DFT results

PBE+U gives CsLiMn3O6 (space group C2) an electron effective mass m* of 1.71 m0.
SevenNet-0 (machine-learned potential) gives rhombohedral Sc-Ir-Cu-Al compound Sc₄IrCuAl₂ (space group R3̄m, #166) (under biaxial strain of +1% in the (0001) plane) a strain energy per atom of 1.462 meV per atom and a direction-averaged in-plane stress σip (positive for tension) of 1.274 GPa.
DFT-LDA predicts that AlIn2Ga3N6 (space group Cm) (+0.5% uniaxial strain along [100]) has a V/N of 12 Å3/atom.
PBE+D3(BJ) gives trigonal hafnium sulfide (HfS₂) (space group P3̄m1, #164) (at the lattice parameters of HfSe₂) (remark: without LO-TO splitting) a highest-frequency Γ mode without LO–TO splitting of 307 1/cm. In the lab, unstrained HfS2 (1T, P-3m1) shows a highest zone-centre phonon of 337.4 cm⁻¹ (single crystal, 300 K, Raman scattering).
MACE-MPA-0 (machine-learned potential) gives rhombohedral hafnium zirconium titanium selenide (HfZr₂TiSe₈) (space group R3m, #160) (4 GPa) a V/N of 21 Å3/atom.
PBEsol+D3(BJ)-ATM predicts that cubic thorium oxide (ThO₂) (space group Fm3̄m, #225) ((001) biaxial strain, ε∥ = +2%, ε⊥ = 0) (remark: doubtful) has a mh* (harmonic average over directions) of 1.224 m0.
WC gives rhombohedral yttrium iron carbide (Y₂Fe₁₇C₃) (space group R3̄m, #166) a N(E) within ~0.4 eV of EF of 1.047 states/eV per atom, a spin polarization around the Fermi energy of -8.86 % and a maximum site-projected spin moment of 2.391 μ_B.
DFT-LDA predicts that NdAlGe (space group I41md) (+2.4% biaxial strain in the (001) plane, other dimensions held) has a mean NN distance of 2.700 Å, a shortest Nd nearest-neighbour distance of 3.234 Å and a largest Nd–ligand distance in the first coordination shell of 3.253 Å.